compound & symmetry & system & functional & remark & result & expt. \\
\hline
P2OSe2 & P4/nmm & - & LDA & without LO-TO splitting & ω$_{max}$(Γ) 470 cm^-1 & - \\
Sr2IrO4 & I4/mmm & - & PET-OMat-S (machine-learned potential) & - & atomic volume 14.2 Å³ per atom & Sr2IrO4 (I41/acd): volume 13.89 Å³/atom (diffraction) \\
SnReTe4 & P-6m2 & - & optB88-vdW & - & atomic volume 30.4 Å³ per atom & - \\
CsVSi$_2$O$_6$ & Pmn2$_1$, #31 & - & r2SCAN & - & magnetic moment per atom 0.20 μB/atom & - \\
Tl6VNbO8 & Amm2 & - & PBE & - & atomic volume 21.9 Å³ per atom & - \\
MoVS$_4$ & - & 2D sheet, +2% in-plane uniaxial strain perpendicular to the shortest lattice vector & PBEsol & - & in-plane strain perpendicular to the loading direction -0.437 % & - \\
HfCo$_2$NiSi$_4$ & Pm, #6 & - & PBE & - & crystal density 7.237 g/cm³; mean nearest-neighbor separation 2.359 angstrom; unit-cell parameter a 5.874 angstrom; lattice parameter b 2.936 angstrom; c 6.378 angstrom; β (conventional cell) 102.8 ° & - \\
SbSeS & C2/m, #12 & - & PBE+D3(BJ) & - & unit-cell parameter a 15.82 angstrom; lattice parameter b 3.978 angstrom; c 11.35 angstrom; crystal density 5.341 g/cm³; mean nearest-neighbor separation 2.460 angstrom; β (conventional cell) 125.8 ° & - \\
VHfS$_2$Se$_2$ & - & 2D sheet, uniaxial strain ε$_{xx}$ = +1%, x ∥ shortest lattice vector & PW91 & - & DOS near E$_F$ (about ±0.2 eV) 0.481 states/eV per atom; electron spin polarization in an energy window around E$_F$ 75.58 %; maximum local spin moment 1.071 μB & - \\
Pb$_3$ZrNb$_2$O$_9$ & P4mm, #99 & +1.6% [001] uniaxial strain & r2SCAN & - & DOS near E$_F$ (about ±0.4 eV) 0.286 states/eV per atom; E$_{strain}$ 2.145 meV atom⁻¹; longitudinal stress in uniaxial tension (+) or compression (−) 3.050 GPa & - \\
CuPt-ordered InAs$_{0.5}$Sb$_{0.5}$ & - & (10-10)-plane biaxial strain: +0.75% & PBEsol & - & unit-cell parameter a 4.449 angstrom; c 22.05 angstrom; crystal density 5.583 g/cm³; mean nearest-neighbor separation 2.693 angstrom; minimum first-shell coordination distance d$_{min}$ of Sb 2.780 angstrom; longest Sb bond length in the first coordination shell 2.837 angstrom & - \\
S & C2/m & at 4.5 GPa & PBEsol & - & Fermi velocity averaged over the Fermi surface 6.169 10⁵ m/s & - \\
ordered Cd$_{0.8}$Hg$_{0.2}$Te & Imm2, #44 & - & PBE & doubtful: the gap is so narrow that the bands may be inverted & electron band mass 0.03 m_0 & - \\
SnSi$_5$C$_6$ & C2, #5 & - & PBEsol & - & electron band mass 0.29 m_0 & - \\
AgInSe$_2$ & R3m, #160 & - & PBEsol & - & atomic volume 27.5 Å³ per atom & AgInSe2 (I-42d): volume 27.27 Å³/atom (diffraction) \\
InBN$_2$ & P3m1, #156 & - & PBEsol & - & electron band mass 0.18 m_0 & - \\
Sr$_2$TiNbO$_6$ & P4/mmm, #123 & - & PBE & - & unit-cell parameter a 4.007 angstrom; c 8.007 angstrom; crystal density 5.322 g/cm³; mean nearest-neighbor separation 2.149 angstrom; minimum first-shell coordination distance d$_{min}$ of Ti 1.993 angstrom; longest Ti bond length in the first coordination shell 2.004 angstrom & - \\
BiIn$_3$Se$_2$Te$_4$ & Imm2, #44 & - & PBEsol & doubtful & DOS near E$_F$ (about ±0.2 eV) 0.551 states/eV per atom & - \\
Ta$_6$AlSb & Pm-3, #200 & - & rSCAN & - & DOS near E$_F$ (about ±0.2 eV) 1.104 states/eV per atom & - \\
GdGa & Cmcm, #63 & (001)-plane biaxial strain: +0.5% & PBEsol & - & atomic volume 23.8 Å³ per atom & - \\
pyrophanite (MnTiO$_3$) & - & - & rigid-ion Morse (force field) & - & atomic volume 11.2 Å³ per atom & volume 10.89 Å³/atom (diffraction) \\
ordered Hg$_{0.5}$Zn$_{0.5}$Ga$_2$S$_4$ & C2, #5 & - & PBE & - & unit-cell parameter a 12.43 angstrom; lattice parameter b 5.263 angstrom; c 10.52 angstrom; crystal density 4.262 g/cm³; mean nearest-neighbor separation 2.340 angstrom; β (conventional cell) 114.9 ° & - \\
CuScSiO4 & I212121 & at 3 GPa & r2SCAN & - & unit-cell parameter a 7.653 angstrom; lattice parameter b 6.741 angstrom; c 6.087 angstrom; crystal density 4.243 g/cm³; mean nearest-neighbor separation 1.741 angstrom; ⟨d⟩ from the Sc site to its 4 NNs 2.052 angstrom & - \\
BN & - & 2D sheet, under an in-plane biaxial strain of +1.6% & HSE06 & - & E$_{vac}$ − E$_{CBM}$ 0.97 eV & - \\
ordered Ta$_{0.75}$Nb$_{0.25}$Al & I4/mmm, #139 & - & SevenNet-l3i5 (machine-learned potential) & - & isotropic shear modulus μ (Hill approximation) 29.55 GPa; aggregate Young's modulus Y (VRH) 83.56 GPa; elastic stiffness coefficient c$_{11}$ 187.1 GPa; elastic stiffness coefficient c$_{12}$ 164.5 GPa; elastic stiffness coefficient c$_{13}$ 136.0 GPa; elastic stiffness coefficient c$_{33}$ 210.9 GPa & - \\
ordered InTe$_{0.375}$Se$_{0.375}$S$_{0.25}$ & Pm, #6 & - & PET-MAD-S 1.6+D3(BJ) (machine-learned potential) & - & atomic volume 30.8 Å³ per atom & - \\
corundum-type In2O3 & R-3c & - & PBE & - & atomic volume 13.3 Å³ per atom & volume 12.61 Å³/atom (diffraction) \\
LiFe$_2$ZnAs$_2$ & Pmma, #51 & (001)-plane biaxial strain: +2% & LDA & - & DOS near E$_F$ (about ±0.4 eV) 0.547 states/eV per atom & - \\
IrAl$_3$ & Pm-3m, #221 & - & PET-MAD-S 1.6 (machine-learned potential) & - & K$_0$ 146 GPa & - \\
LiAg7 & Fm-3m & - & PBEsol & without LO-TO splitting & ω$_{max}$(Γ) 291 cm^-1 & - \\
Nb$_2$CN & P-3m1, #164 & - & PBE & - & atomic volume 11.0 Å³ per atom & - \\
PtIrAgCu & P3m1, #156 & - & PBE & - & atomic volume 15.0 Å³ per atom & - \\